With DFT (r2SCAN), we obtain for PdMoTe$_{4}$ (space group P$\bar{3}$m1, no. 164) a calculated band gap of 0.00 eV.

With DFT (PBE), we obtain for RuNbO$_{4}$ (space group Cmmm, no. 65) an electronic DOS in a window of about ±0.2 eV centered on the Fermi energy of 0.731 states/eV per atom.

Experiment gives unstrained La2O3 (Ia-3) a volume of 18.62 Å³/atom (diffraction). Calculations on hexagonal La$_{2}$O$_{3}$ (+0.75% equibiaxial strain in (0001)) with PBE+D3(BJ) yield a cell volume per atom of 16.6 Å³/atom.

With rev-vdW-DF2, we obtain for GeBiSbTe4 (space group R3m, no. 160) (under +4.5% shear between [1-100] and [11-20]) an average nearest-neighbor distance ⟨d$_{NN}$⟩ of 2.986 Å, a minimum first-shell coordination distance d$_{min}$ of Sb of 3.010 Å and a longest Sb bond length in the first coordination shell of 3.181 Å.